Crystal	Space group	Case	Method	Remark	Result	observed
tetragonal Na4SSe	P4/mmm	(101) surface, 7.7 Å thick film	PBE+D3(BJ)	doubtful: it includes the strain energy of another functional's geometry	surface energy 0.4 J/m²	-
InN	-	(11-20) surface, 5.3 Å thick film	DFT-PBE	-	electron affinity 4.8 eV	InN (P63mc): electron affinity = 5.8 eV (approximate value)
tetragonal Nb3B2	P4/mbm	(100) surface, 12.4 Å thick film	r2SCAN+rVV10	-	density of states within about 0.2 eV of the Fermi level 0.458 states/eV per atom	-
Mn2Fe3	-	(001) film, about 13 Å thick ({310} on the underlying cubic axes), with Ti for the outermost Mn	DFT-PBEsol	doubtful	work function 3.5 eV	-
SnGeS2Se2	Pm	-	PET-OMat-S+D3(BJ) (machine-learned potential)	-	shear modulus (Hill average) 18.01 GPa; Young's modulus (Hill average) 46.71 GPa; Poisson's ratio (Hill average) 0.297	-
AgAl	R-3m	(11-20) surface, 8.8 Å film	DFT-PBEsol	-	work function 4.5 eV	-
rhombohedral Au4Th3	R-3	neutral gold interstitial (Au_{i}), Au-rich limit, 28-atom supercell	r2SCAN+D3(BJ)-ATM	doubtful: it includes the strain energy of another functional's geometry	formation energy 0.8 eV	-
trigonal ZrHf2CN2	P3m1	neutral hafnium-on-zirconium antisite defect (HfZr), 24-atom supercell	r2SCAN+SOC	-	density of states within about 0.4 eV of the Fermi level 0.272 states/eV per atom	-
CuSnO2	-	gallium atom occupying a copper lattice site (GaCu) in a sheet, doped with 11.1% gallium	BLYP	-	density of states within about 0.4 eV of the Fermi level 0.254 states/eV per atom	-
eta-Sn4Au	Ccce	(001) surface, 9.7 Å thick film	DFT-PBEsol	-	density of states within about 0.2 eV of the Fermi level 0.450 states/eV per atom	-
calcite-type InBO3	-	nitrogen atom occupying an oxygen lattice site (NO), site fraction 1/24	PBE0	-	calculated widest gap near the Fermi level 4.017 eV; calculated gap between filled and empty levels 4.017 eV; net spin moment of the cell 1 μB; largest spin moment on one atom 0.600 μB	undoped InBO3 (R-3c): band gap = 5.4 eV (powder)
Nb	-	(110) surface, 11.5 Å thick film	optB86b-vdW	-	density of states within about 0.2 eV of the Fermi level 1.395 states/eV per atom	-
hexagonal BiBaLi	P-6m2	(11-20) surface, 9.7 Å thick film	DFT-r2SCAN	-	ionization energy 2.8 eV	-
InHf2C MAX phase	P63/mmc	-	r2SCAN+rVV10	-	density of states within about 0.4 eV of the Fermi level 0.249 states/eV per atom	-
rhombohedral MgGaScO4	R3m	(11-20) surface, 5.0 Å thick film	DFT-PBE	-	electron affinity 2.7 eV	-
Bi2Sb2S3Te3	Cm	Ge substituting for Bi (next to 6 S), 1 in 6	r2SCAN+D3(BJ)	doubtful: it includes the strain energy of another functional's geometry	substitution energy 1.1 eV	-